Computed values

α-Ta, (110) face, thickness t = 7.0 Å | GGA-PBEsol | surface formation energy: 2.6 J/m^2; vs experiment: Ta (bcc, Im-3m): mean surface energy 2.8 J/m²
ordered BaSe₀.₅S₀.₅ (P4/mmm) | PBEsol+D3 | Voigt–Reuss–Hill shear modulus: 24.63 GPa | Hill Young's modulus EH: 62.25 GPa | mixing energy relative to BaS and BaSe in the Fm3̄m structure: 12.39 meV atom⁻¹ | Poisson's ratio νH in the Hill approximation: 0.264 | longitudinal sound velocity vl (polycrystalline): 3.982 km s⁻¹ | speed of sound (shear waves, polycrystal): 2.255 km s⁻¹
yttrium aluminum nitride YAl₂N₃ (Cmc2₁), (110) face, thickness t = 5.0 Å | GGA-PBEsol | surface formation energy: 1.7 J/m^2
α-TeO2 (P41212), neutral O interstitial, 24-atom cell | GGA-PBE | calculated largest Eg near the Fermi energy: 1.993 eV | calculated gap between the highest occupied and lowest unoccupied levels: 1.993 eV; vs experiment: undoped TeO2 (P41212): band gap 3.58 eV (powder, 295 K, diffuse reflectance)
ordered InSe₀.₅S₀.₅ (P6₃mc), 2D form, 3 ML | r2SCAN+D3(BJ) | energy of cleavage: 0.3 J/m^2
intermetallic Co₂Cu₂Al (Imm2), (110) face, thickness t = 6.2 Å | rVV10 (remark: doubtful: it includes the strain energy of another functional's geometry) | surface formation energy: 1.6 J/m^2
intermetallic YGa₂ (P6/mmm), (112̄0) face, thickness t = 6.3 Å | r²SCAN (remark: doubtful: it includes the strain energy of another functional's geometry) | surface formation energy: 1.4 J/m^2
zinc-blende MgO | GGA-PBE | unit-cell parameter a: 4.607 angstrom | calculated density: 2.737 g/cm3 | average nearest-neighbour interatomic distance: 1.995 angstrom | average distance from Mg to its 4 nearest neighbors: 1.995 angstrom; vs experiment: MgO (periclase, cubic, Fm-3m): density 3.6 g/cm³